- NiPS (010) in No. 14, 8.2 Å thick film: PBEsol+DMFT largest persistent d-electron local moment in the paramagnet 0.250 Bohr magnetons, maximum equal-time d-shell moment 1.060 Bohr magnetons, mass enhancement m*/m 1.355
- W5MoN6 in No. 156, Nb_W center (site 5 of 5), 1 of 20 replaced: PBEsol average DOS within approximately ±0.4 eV of the Fermi level 0.658 states/eV per atom
- rock-salt InAs in No. 225: r2SCAN+SOC average volume per atom 22.9 Å^3/atom [expt.: InAs (F-43m): volume 27.79 Å³/atom (diffraction)]
- Co4GaSe8 in No. 119, S_Se center (4-fold site), 1 of 16 replaced: r2SCAN average DOS within approximately ±0.4 eV of the Fermi level 0.526 states/eV per atom
- Ti2V3C4 (001) in No. 12, 12.7 Å thick film: HISS calculated VBM–CBM gap 0.00 eV
- W3MoGe2Si6 in No. 12: PBEsol average DOS within approximately ±0.4 eV of the Fermi level 0.157 states/eV per atom, G_VRH 185.6 GPa, E_Hill 433.9 GPa, Poisson's ratio (Voigt–Reuss–Hill average) 0.169
- MnGa2O4 (110) in No. 12, 8.6 Å thick film: N12 (remark: not the ground state) magnetization M 0.71 μ_B/atom
- YCu2As2 (11-20) in No. 164, 6.0 Å thick film: r2SCAN mean nearest-neighbour (NN) spacing 2.477 Å, distance between the top and bottom atomic planes of the slab 4.296 Å, minimum interatomic distance 2.356 Å
- NbVRu2 (110) in No. 123, 8.2 Å thick film: PBEsol work function Φ 4.74 eV
- ScPd5Si in No. 123, Pb_Si center, 1 of 4 replaced: BEEF-vdW (remark: doubtful: it includes the strain energy of another functional's geometry) substitution energy 2.59 eV
- Sc10Ag8TlCd in No. 139: PET-MAD-S 1.6 (machine-learned potential) formation energy -0.29 eV atom⁻¹
- La4Zn2O in I4/mmm, (001) surface, 21.8 Å film: PBEsol specific surface energy 0.73 J/m2